DFT results

## AlB2-type MnB₂ in P6/mmm, strained +1.12% in shear between [11̄00] and [0001]
PBEsol results
remark: doubtful: the result may have an error that comes from the set-up or the analysis
maximum local spin moment: 2.127 μB
expt.: unstrained MnB2 (P6/mmm): ordered moment 2.6 μB (powder, for Mn, neutron diffraction)

## NaAg2InCl6 in R3
r2SCAN results
lowest zone-center optical phonon frequency (negative if imaginary): 40.04 cm^-1